{"formula": "L21 Au2InY", "xc": "WC", "volume per atom [Å^3/atom]": 20.4, "measured": "volume 20.47 Å³/atom (diffraction)"}
{"formula": "AgNa2ORbS", "sg": "Pmn21, orthorhombic", "xc": "SevenNet-l3i5 (machine-learned potential)", "volume per atom [Å^3/atom]": 25.2}
{"formula": "TiNbRu3Al", "sg": "Amm2", "xc": "HISS", "volume per atom [Å^3/atom]": 14.3}
{"formula": "AgGaS3Zn", "sg": "Cm, monoclinic", "xc": "hybrid DFT (HSE06)", "volume per atom [Å^3/atom]": 21.2}